{"formula": "Tl2WO6", "sg": "P42/mnm", "xc": "DFT (r2SCAN)", "net magnetic moment μ [μB per atom]": 0.00}
{"formula": "MgPt2O4(OH)2", "sg": "P63/m", "xc": "hybrid DFT (HSE06)", "calculated Eg^dir [eV]": 3.60}
{"formula": "MgNi4As2", "sg": "P42/mnm", "case": "(111) facet, spin polarization neglected", "xc": "DFT (r2SCAN)", "vacuum work function [eV]": 4.64}
{"formula": "Gd2ThSiO4N2", "sg": "Cmc21", "case": "(350) facet", "xc": "DFT (r2SCAN)", "specific surface energy [J m⁻²]": 1.45}
{"formula": "LuBiMg2O6", "sg": "P-1", "xc": "DFT (r2SCAN)", "G-modulus [GPa]": 49, "Young's modulus of elasticity [GPa]": 129}
{"formula": "L10 PdAg", "sg": "P4/mmm", "case": "(100) facet", "xc": "r2SCAN+rVV10", "specific surface energy [J m⁻²]": 1.73}
{"formula": "ScWC2", "sg": "Fd-3m", "case": "(100) facet", "xc": "DFT (r2SCAN)", "vacuum work function [eV]": 3.57}
{"formula": "Ti6InGa", "sg": "Cmmm", "case": "(011) facet", "xc": "DFT (r2SCAN)", "specific surface energy [J m⁻²]": 1.75}
{"formula": "Be2AsBr", "sg": "I-42d", "xc": "hybrid DFT (HSE06)", "calculated Eg^dir [eV]": 3.12}
{"formula": "MgFe6Ge6", "sg": "P6/mmm", "lab value": "volume = 13.76 Å³/atom (diffraction)", "xc": "DFT (r2SCAN)", "V/N [Å^3/atom]": 13.8}
{"formula": "Be2Al3As3Te2", "sg": "R3m", "xc": "DFT (r2SCAN)", "formation energy from the elements [eV/atom]": -0.54}
{"formula": "SrSi4O9", "sg": "Ima2", "xc": "DFT (r2SCAN)", "B0 [GPa]": 67}
{"formula": "Ga3F8", "sg": "C2/c", "xc": "PBE0", "calculated Eg^dir [eV]": 4.55, "theoretical density [g/cm3]": 4.33, "signed distance to the hull of all other phases (positive above) [meV per atom]": 24}
{"formula": "Nb4VS4", "sg": "C2/m", "xc": "DFT (r2SCAN)", "calculated E_gap [eV]": 0.00}
{"formula": "FeAl7Nb8O32", "sg": "Pm", "xc": "DFT (r2SCAN)", "theoretical density [g/cm3]": 4.37, "signed distance to the hull of all other phases (positive above) [meV per atom]": 5, "energy of cohesion [eV/atom]": 6.59}
{"formula": "LaThB4C2", "sg": "R-3m", "xc": "DFT (PBEsol)", "V/N [Å^3/atom]": 12.3}
{"formula": "Li2ZnF4", "sg": "R-3", "xc": "hybrid DFT (HSE06)", "calculated E_gap [eV]": 7.70}
{"formula": "Ba3MoN4", "sg": "Pbca", "xc": "DFT (r2SCAN)", "B0 [GPa]": 50}
{"formula": "Y3Sc2Ga3O12 garnet", "lab value": "Y3Sc2Ga3O12 (garnet, Ia-3d): Young's modulus = 218 GPa (single crystal, Nd,Cr-doped laser crystal)", "xc": "DFT (r2SCAN)", "G-modulus [GPa]": 82, "Young's modulus of elasticity [GPa]": 210}
{"formula": "ScGeBi", "sg": "Cmcm", "xc": "DFT (r2SCAN)", "net magnetic moment μ [μB per atom]": 0.00}
{"formula": "CaTi4SnGe2O12", "sg": "Pmmn", "xc": "DFT (r2SCAN)", "theoretical density [g/cm3]": 4.23, "energy of cohesion [eV/atom]": 5.96}
{"formula": "IrGa", "sg": "C2/m", "lab value": "IrGa (Pm-3m): volume = 13.55 Å³/atom (diffraction)", "xc": "DFT (r2SCAN)", "V/N [Å^3/atom]": 14.0}
{"formula": "SrSi", "sg": "P21/c", "lab value": "SrSi (Cmcm): formation enthalpy = -103.4 kJ/mol (powder, 298 K, Knudsen effusion mass spectrometry and weight loss)", "xc": "DFT (r2SCAN)", "formation energy from the elements [eV/atom]": -0.47}
{"formula": "Lu2NiSi6", "sg": "C2/m", "case": "(221) facet, spin polarization neglected", "xc": "DFT (r2SCAN)", "specific surface energy [J m⁻²]": 1.51}